Calculated properties

Within r2SCAN+rVV10, CaN<sub>2</sub> in Pa-3 is found to have a volume of 14.2 Å³/atom. Mg<sub>2</sub>Fe<sub>2</sub>O<sub>5</sub> in Cmcm was studied in r2SCAN+rVV10, where its volume equals 9.6 Å³/atom. BaZrF6 in Cmme was studied in r2SCAN+rVV10, where its volume equals 14.6 Å³/atom. As measured, BaZrF6 (Cmme) has a volume of 15.02 Å³/atom (293 K, diffraction). Within r2SCAN+rVV10, NaAuS in P4<sub>2</sub>/ncm is found to have a volume of 22.5 Å³/atom. Within r2SCAN+rVV10, Ca<sub>3</sub>Bi<sub>6</sub>Te<sub>2</sub>Cl<sub>8</sub> in C2/m (without spin polarization) is found to have a volume of 31.5 Å³/atom. CrMoH<sub>2</sub>Cl<sub>4</sub> in P4/m was studied in r2SCAN+U, where its volume equals 19.1 Å³/atom. Within r2SCAN+U, PdCrF6 in R-3 is found to have a volume of 12.0 Å³/atom. LiAlTi<sub>2</sub>O<sub>6</sub> in R3 was studied in r²SCAN, where its volume equals 9.5 Å³/atom. CaC<sub>2</sub>-II was studied in HSE, where its volume equals 16.1 Å³/atom. In experiments on CaC2 (P-1), the volume is 16.32 Å³/atom (diffraction). TlY<sub>3</sub>F<sub>10</sub> in Fm-3m was studied in r2SCANh, where its volume equals 13.9 Å³/atom. NbCl5 in P-1 was studied in r²SCAN, where its volume equals 28.5 Å³/atom. In the lab, NbCl5 (C2/m) shows a volume of 26.88 Å³/atom (diffraction). As2S in I212121 was studied in r²SCAN, where its volume equals 25.8 Å³/atom. Li5Nd2Zn3Sb6 in R3m was studied in r²SCAN, where its volume equals 24.3 Å³/atom. NbNiSn in P6<sub>3</sub>/mmc (without spin polarization) was studied in r²SCAN, where its volume equals 16.4 Å³/atom. U<sub>6</sub>Si<sub>5</sub> in C2/m was studied in r²SCAN, where its volume equals 18.5 Å³/atom. Within r²SCAN, Eu<sub>2</sub>H<sub>2</sub>ICl in P4mm is found to have a volume of 22.1 Å³/atom. Within r²SCAN, BeGeS<sub>3</sub> in P2<sub>1</sub> is found to have a volume of 19.3 Å³/atom. Within rev-vdW-DF2, Pb3BiO4F in P4mm is found to have a volume of 20.0 Å³/atom. BP in Fm-3m was studied in GGA-PBE, where its volume equals 10.1 Å³/atom. Measurements on BP (F-43m) find a volume of 11.68 Å³/atom (diffraction). Within r2SCAN+U, Fe(OH)F<sub>2</sub> in I4<sub>1</sub>22 is found to have a volume of 14.4 Å³/atom. Within r²SCAN, Ti5Al8 in C2/m is found to have a volume of 16.1 Å³/atom. NaCaAu in F-43m was studied in r²SCAN, where its volume equals 28.7 Å³/atom. Within r²SCAN, ZrVSb in I4/mmm is found to have a volume of 19.5 Å³/atom. tetragonal HfO<sub>2</sub> was studied in GGA-PBE, where its volume equals 11.4 Å³/atom. Experimentally, HfO2 (P21/c) has a volume of 11.53 Å³/atom (diffraction). Within GGA-PBE, CsMnTe<sub>2</sub> in I-4m2 is found to have a volume of 37.9 Å³/atom. Within HSEsol, CsLaPo<sub>2</sub> in R3m is found to have a volume of 44.7 Å³/atom. FeCrBr<sub>4</sub> in Pc was studied in r2SCAN+U+rVV10, where its volume equals 26.1 Å³/atom. Zr<sub>2</sub>Fe<sub>3</sub>Pt in R-3m was studied in GGA-PBE, where its volume equals 15.2 Å³/atom. Cs<sub>2</sub>ZnSiO<sub>4</sub> in Cm was studied in r²SCAN, where its volume equals 17.1 Å³/atom. Within r²SCAN, TiRh<sub>6</sub>Si<sub>4</sub> in P-6m2 is found to have a volume of 13.8 Å³/atom. Within GGA-PBE, Ni2O3 in Pbcn is found to have a volume of 8.9 Å³/atom. U<sub>2</sub>PN<sub>5</sub> in Cmc2<sub>1</sub> was studied in r²SCAN, where its volume equals 12.3 Å³/atom.